Compound & Symmetry & System & Method & Remark & Result & lab value \\
\hline
hafnium tin selenide HfSnSe$_4$ & C2/m & two-dimensional crystal, 1 ML & DFT-LDA & - & work function 6.03 eV & - \\
(0001) rhombohedral Sb surface & - & thickness t = 11.0 Å & r2SCAN meta-GGA & - & work function 4.37 eV & Sb (R-3m): work function 4.7 eV \\
tungsten molybdenum oxide WMoO$_6$ & Pmc2$_1$ & two-dimensional crystal, 2 monolayers & DFT (PBE) & doubtful & electron affinity 8.03 eV & - \\
copper aluminum selenide CuAlSe$_2$ & Amm2 & two-dimensional crystal, 1 ML & LDA+SOC & - & computed band gap 0.00 eV & bulk CuAlSe2 (I-42d): band gap 2.5 eV (optical absorption and thermoreflectance) \\